Simulation summary

TiNbC (P4/nmm, no. 129) by rSCAN → average DOS within approximately ±0.2 eV of the Fermi level 0.620 states/eV per atom
L12 CrPt3 (Pm-3m) by SCAN → average DOS within approximately ±0.2 eV of the Fermi level 1.185 states/eV per atom, average band velocity magnitude at E_F 3.202 10⁵ m/s, near-E_F spin polarization 54.59 %, max. atomic spin moment m_s 3.111 μ_B; vs experiment: ordered moment 2.88 μB (for Cr, polarized neutron diffraction)
InZn3La (I4mm, no. 107) by DFT-LDA → average DOS within approximately ±0.2 eV of the Fermi level 0.410 states/eV per atom
SnIrSc (F-43m, no. 216) by r2SCAN meta-GGA → average DOS within approximately ±0.2 eV of the Fermi level 1.066 states/eV per atom, average band velocity magnitude at E_F 3.524 10⁵ m/s, ħω_p (directional average) 4.527 eV, mean ρ_0 × λ over crystal directions 10.05 10⁻¹⁶ Ω m²